First-principles data

| crystal | space group | case | theory | remark | result | observed |
|---|---|---|---|---|---|---|
| As1 C1 In2 K1 | P4mm, No. 99 | lattice parameters set to KIn2CP values | DFT-PBEsol | - | calculated band gap 0.00 eV | - |
| Pd1 Ru1 Zn2 | Pmm2, No. 25 | - | DFT (LDA) | without LO-TO splitting | highest zone-center phonon frequency 269 cm⁻¹ | - |
| cubic perovskite RbMgF3 | Pm-3m | - | DFT-PBEsol | - | volume 13.4 Å³ per atom | - |
| dhcp cobalt | - | - | DFT (r2SCAN) | - | volume 10.7 Å³ per atom | Co (Fm-3m): volume = 11.13 Å³/atom (diffraction) |
| NbZrS2Te2 | - | sheet, +2.4% biaxial strain in its plane | DFT (r2SCAN) | - | mean distance to the nearest neighbour 2.628 Å; height between the outermost atoms 3.755 Å; shortest distance from Zr to its first shell of neighbours 2.577 Å; longest distance from Zr to its first shell of neighbours 2.577 Å | - |
| Cs3 F7 Ti1 | P4/mbm, No. 127 | - | DFT-PBE | - | formation energy -3.17 eV per atom | - |
| Cu4 Ga4 Ni1 Pd1 | P4mm, No. 99 | - | SevenNet-0 (machine-learned potential) | doubtful: it relaxed to a cell whose proportions differ from the given one's by over 8% | elastic constant C11 120.9 GPa; elastic constant C12 129.1 GPa; elastic constant C13 118.2 GPa; elastic constant C33 210.2 GPa; elastic constant C44 27.28 GPa | - |
| Hf3 Pt1 S8 | P2/m, No. 10 | - | SevenNet-l3i5+D3(BJ) (machine-learned potential) | - | formation energy -1.35 eV per atom | - |